Simulation summary

W2S3Se, sheet by PBE (remark: doubtful) => CBM depth below vacuum 4.0 eV
HfSiC<sub>2</sub> (space group R3m, no. 160) by PBE+SOC => theoretical smallest direct gap 1.171 eV
KNaPdH4 (space group I-4m2) by HSE06@PBE => theoretical E<sub>gap</sub> 3.5 eV
InScO<sub>3</sub> (space group R3c, no. 161), under 12 GPa pressure by PBEsol => volume change -5.987 %
Ga<sub>3</sub>PAs<sub>2</sub> (space group Imm2, no. 44) by PET-OMAD-S (machine-learned potential) (remark: without LO-TO splitting) => highest-frequency Γ mode without LO–TO splitting 351 cm^-1
TiO<sub>2</sub> (space group P4<sub>2</sub>/nmc, no. 137) by r2SCAN => mean atomic volume 10 Å³ per atom [measured: TiO2 (P42/mnm): volume = 10.39 Å³/atom (300 K, diffraction)]
WS<sub>2</sub> (space group P6<sub>3</sub>/mmc, no. 194), (0001)-plane biaxial strain: -2.4% by GFN1-xTB (tight binding) => strain-induced change in total energy 15.45 meV atom⁻¹, direction-averaged in-plane stress σ<sub>ip</sub> (positive for tension) -6.302 GPa
Zn<sub>4</sub>CdS<sub>5</sub> (space group R3m, no. 160) by mBJ => electron effective mass m* 0.29 m_0